When TiHfCAs (space group P3m1) is calculated with DFT (r2SCAN), the formation energy from the elements is -0.8 eV/atom. When CsAu (space group Pm-3m) (-1.2% uniaxial strain along [001]) is calculated with HSE06@PBE, the calculated band gap E_g is 1.0 eV. Experimentally, unstrained CsAu (Pm-3m) has an optical gap of 2.5 eV (strong excitonic absorption threshold, weaker absorption at lower energies, optical absorption). When gray tin (Sn) is calculated with DFT (PBEsol), the N(E) within ~0.2 eV of E_F is 0.068 states/eV per atom, the Hill-averaged shear modulus G_H is 21.77 GPa, the modulus of elasticity (Hill average) is 55.72 GPa, the C11 is 62.62 GPa, the C12 is 31.97 GPa and the C44 is 27.54 GPa. Experimentally, it has a C11 of 69.1 GPa (α (diamond cubic)), a C12 of 29.3 GPa (gray tin) and a C44 of 32 GPa (inelastic neutron scattering data). Experimentally, Sn (body-centred tetragonal, I41/amd) has a shear modulus of 19 GPa. Experimentally, Sn (β, I41/amd) has a Young's modulus of 50 GPa (298 K). When ordered Sc0.5Ga0.5N (space group P3m1) is calculated with DFT (PBEsol), the unit cell dimension a is 3.334 angstrom, the cell length c is 10.62 angstrom, the D_calc is 4.636 g cm⁻³ and the mean distance to the closest neighbouring atom is 1.994 angstrom. We ran DFT (PBEsol) on cubic BAs (at 2.5 GPa) and found that its Hill-averaged shear modulus G_H is 132.3 GPa, its modulus of elasticity (Hill average) is 307.0 GPa, its C11 is 290.0 GPa, its C12 is 80.77 GPa and its C44 is 154.8 GPa. When BAs (F-43m) at ambient pressure is measured, the C11 is 291 GPa (single crystal, 295 K, picosecond interferometry) and the C44 is 173 GPa (single crystal, 295 K, picosecond interferometry). When BAs (cubic, F-43m) at ambient pressure is measured, the Young's modulus is 388 GPa (single crystal) and the C12 is 79.5 GPa (single crystal, 298 K). When BAs (zinc blende, F-43m) at ambient pressure is measured, the shear modulus is 128 GPa (single crystal, from measured elastic constants). When cristobalite-like GeSe2 (space group I-42d) is calculated with DFT (PBEsol) (remark: without LO-TO splitting), the highest-frequency Γ mode without LO–TO splitting is 290 cm-1. We ran DFT-LDA on InAgAu2 (space group P3m1) (remark: doubtful) and found that its N(E) within ~0.2 eV of E_F is 0.231 states/eV per atom. We ran DFT-LDA on AlTa3 (space group P63/mmc) and found that its N(E) within ~0.2 eV of E_F is 1.371 states/eV per atom.